Computed values

BeO (space group P4₂/mnm) by DFT-HSE06 → calculated least direct gap 9.18 eV [experimental value: BeO (P63mc): band gap = 10.6 eV]
PdS₂Cl₆ (space group C2/m) by DFT-HSE06 → calculated least direct gap 2.41 eV
NaSiBO₄ (space group P6₃), nonmagnetic calculation by DFT-r2SCAN → calculated least direct gap 6.27 eV
Rb₂ZrS₃ (space group Cmcm) by DFT-PBE → calculated least direct gap 1.77 eV
beta-NaVO₃ by DFT-HSE06 → calculated least direct gap 4.75 eV [experimental value: NaVO3 (C2/c): band gap = 3.1 eV (powder, 295 K, diffuse reflectance)]
Sr2CuO2Br (space group R-3m) by DFT-HSE06 → calculated least direct gap 4.23 eV
K₂Mg(CO₃)₂ (space group Cm) by PBE0 → calculated least direct gap 6.04 eV, density 2.11 g/cm³, energy above competing phases 50 meV/atom [experimental value: K2Mg(CO3)2 (amorphous): density = 2.39 g/cm³ (glass)]
Co₃CrI₈ (space group Cc) by r2SCAN+U+rVV10 → calculated least direct gap 0.70 eV
KLaNb₂O₇ (space group Amm2) by DFT-HSE06 → calculated least direct gap 3.30 eV
KInO2 (space group R-3m) by DFT-HSE06 → calculated least direct gap 3.87 eV
Na2Ni2Pd3S6 (space group Immm) by DFT-HSE06 → calculated least direct gap 1.37 eV
scheelite-type TlReO₄ by DFT-HSE06 → calculated least direct gap 4.12 eV